Simulation summary

According to DFT (r2SCAN), Sc2Hf2B5C (space group P-3m1) has a net spin moment of 0.00 Bohr magnetons per atom. According to DFT-PBE, hexagonal Zr$_{3}$Os$_{4}$Si$_{2}$ (space group P$\bar{6}$) has a net spin moment of 0.00 Bohr magnetons per atom. At the r2SCAN linear response, Monte Carlo level, Ba2Fe2O5 (space group Pmma) (transition: Néel) shows an AFM transition temperature T_N from linear-response J$_{ij}$ of 657 K. At the DFT-PBE level, NdIrGe (space group Pnma) shows a V/N of 20.2 Å^3/atom. At the DFT (r2SCAN) level, hexagonal SrP$_{2}$N$_{4}$ (space group P6$_{3}$22) shows a V/N of 12.4 Å^3/atom. At the DFT (r2SCAN) level, orthorhombic Ti$_{4}$Nb$_{2}$HgSb (space group Pmmm) shows an E$_{f}$ of -0.21 eV atom⁻¹. At the DFT (r2SCAN) level, trigonal LiBH$_{4}$ (space group P31c) shows a ρ$_{calc}$ of 0.74 g/cm^3 and an energy of cohesion of 3.20 eV atom⁻¹. Experiment gives LiBH4 (Pnma) a density of 660 kg/m³ (298 K). According to DFT-PBE, monoclinic Sr$_{2}$SiSe$_{4}$ (space group P2$_{1}$/m) has a V/N of 28.6 Å^3/atom. According to DFT (r2SCAN), hexagonal CaAg (space group P6$_{3}$/mmc) has a net spin moment of 0.00 Bohr magnetons per atom. At the DFT (r2SCAN) level, orthorhombic HfPtSi (space group Pnma) shows a net spin moment of 0.00 Bohr magnetons per atom. At the r2SCAN+rVV10 level, orthorhombic HfP$_{2}$ (space group Pnma) shows a V/N of 16.3 Å^3/atom. At the r2SCAN+rVV10 level, tetragonal AcSeF (space group P4/nmm) shows an E$_{f}$ of -3.44 eV atom⁻¹. According to optB86b-vdW, cotunnite-type SnCl2 (space group Pnma) has an E$_{f}$ of -1.22 eV atom⁻¹. Experimentally, SnCl2 (Pnma) has a formation enthalpy of -79.1 kcal/mol, or -1.14 eV/atom (298 K). According to DFT (r2SCAN), CsAs3F10 (space group P21/m) has a ρ$_{calc}$ of 3.53 g/cm^3, a ΔE vs. competing phases of 40 meV per atom and an energy of cohesion of 3.67 eV atom⁻¹. According to r2SCAN+U, hexagonal CrF$_{3}$ (space group P6$_{3}$22) has a maximum altermagnetic splitting ΔE$_{max}$ of 0.13 eV and an E(lowest non-altermagnetic order) − E(lowest altermagnetic order) of 4.3 meV per magnetic atom. According to r2SCAN+U, triclinic Ca$_{6}$Ti$_{6}$GeF$_{40}$ (space group P1) has an E$_{f}$ of -3.77 eV atom⁻¹. At the DFT-PBE level, Gd4N2Se3 (space group C2/m) shows a ρ$_{calc}$ of 6.93 g/cm^3, a ΔE vs. competing phases of -30 meV per atom and an energy of cohesion of 5.50 eV atom⁻¹. According to hybrid DFT (HSE06), KAuTe (space group Imma) has a computed minimum direct band gap of 1.32 eV. At the a Pourbaix diagram (r2SCAN+U, with tabulated energies of ions and oxides) level, 4H-SrMnO$_{3}$ shows a maximum percentage of non-O, non-H atoms lost to dissolution or gas evolution at pH 14 from 0.6 to 1.5 V of 100 %, a Pilling–Bedworth ratio for the O-containing solids formed at the material's least stable point from 0.6 to 1.5 V at pH 14 of 0.0 and a worst-case Pourbaix instability (pH = 14, E = 0.6 to 1.5 V) of 0.14 eV atom⁻¹. At the DFT (r2SCAN) level, cubic FeCo$_{4}$Al$_{3}$ (space group Im$\bar{3}$m) shows a computed electronic band gap of 0.00 eV. According to r2SCANh, Mg2Sn2SbP3 (space group C2) has a V/N of 26.9 Å^3/atom. According to PET-MAD, anharmonic (SCPH), on a structure that the potential relaxed and DFT didn't, cubic K$_{3}$SbS$_{4}$ (space group I$\bar{4}$3m) (temperature: 300) has a lowest static phonon frequency in the supercell at room temperature (SCPH, machine-learned potential) of -20 cm^-1, a static ω of the softest cell-doubling phonon (T = 300 K, SCPH, ML potential) of -20 cm^-1, a lowest static optical phonon frequency at Γ, if that mode is polar (SCPH, ML potential, 300 K) of 59 cm^-1, a σ^A(300 K) from SCPH using an ML potential of 0.30 and a minimum T with no imaginary phonon modes (SCPH + MLIP) of 1060 K. At the DFT (r2SCAN) level, HfTaN3 (space group R3c) shows a ρ$_{calc}$ of 11.09 g/cm^3, a ΔE vs. competing phases of 39 meV per atom and an energy of cohesion of 7.25 eV atom⁻¹. According to DFT-PBE, W5FeB4 (space group P4/m) has a bulk modulus B$_{0}$ of 322 GPa. According to DFT (r2SCAN), orthorhombic CoBeB (space group Ima2) has a ρ$_{calc}$ of 5.74 g/cm^3, an energy of cohesion of 5.15 eV atom⁻¹ and a density of states at the Fermi level of 0.37 per eV per atom. At the r2SCAN+rVV10 level, RbAgP (space group P63/mmc) shows a ρ$_{calc}$ of 4.56 g/cm^3, a ΔE vs. competing phases of 226 meV per atom, an energy of cohesion of 2.68 eV atom⁻¹ and a density of states at the Fermi level of 0.59 per eV per atom. At the hybrid DFT (HSE06) level, orthorhombic CsCuTe$_{4}$ (space group P2$_{1}$2$_{1}$2$_{1}$) shows a computed electronic band gap of 1.64 eV. At the r2SCAN+U level, tetragonal KFeO$_{2}$ (space group I$\bar{4}$2d) shows an E$_{AFM}$ − E$_{FM}$ at the same geometry of -324.4 meV per magnetic atom, a change in the magnetic energy difference (antiparallel minus parallel) per 1% volume increase of 1.70 meV per magnetic atom, a (V_↑↑ − V_↑↓)/V_↑↓ of 0.78 % and a FM/AFM ratio of local magnetic moment magnitudes of 1.03. At the DFT (r2SCAN) level, monoclinic FeGa$_{3}$O$_{6}$ (space group Cm) shows a computed electronic band gap of 2.47 eV. Experiment gives Ga1.5Fe0.5O3 (alloy, C2/m) a band gap of 2.78 eV (film, doped, optical transmission). According to DFT-PBE, tetragonal LaCuO (space group I4/mmm) has a net spin moment of 0.07 Bohr magnetons per atom. According to hybrid DFT (HSE06), trigonal RbFeMo$_{2}$O$_{8}$ (space group P$\bar{3}$m1) has an E$_{f}$ of -1.99 eV atom⁻¹. At the DFT (r2SCAN) level, Na2MgBeF6 (space group Fm-3m) shows a ρ$_{calc}$ of 3.19 g/cm^3, a ΔE vs. competing phases of 115 meV per atom and an energy of cohesion of 4.61 eV atom⁻¹.